Simulation summary

Compound & Space group & Case & lab value & Method & Remark & Result \\
\hline
monoclinic SnPSe$_{3}$ & P2$_{1}$/c, No. 14 & -3% [100] uniaxial strain & - & DFT (LDA) & - & hole effective mass m$_{h}$* harmonically averaged over directions 0.381 mₑ; E$_{strain}$ 2.467 meV atom⁻¹; uniaxial normal stress (compression negative) -1.106 GPa \\
MgBi2SnO6 & Cm & - & - & DFT-PBE & - & calculated band gap 2.6 eV \\
monoclinic Mg$_{3}$ZnO$_{4}$ & C2/m, No. 12 & - & - & DFT-PBE & - & calculated band gap 3.0 eV \\
rock-salt CrN & Fm-3m & - & density = 6.14 g/cm³ (cubic, theoretical density), a = 4.14 Å (cubic B1 rocksalt, paramagnetic, 300 K) & DFT (LDA) & not the ground state & theoretical density 6.885 g cm⁻³; mean nearest-neighbour distance 1.997 Å; a-axis lattice constant 3.993 Å; average distance from the Cr site to its 6 nearest neighbors 1.997 Å \\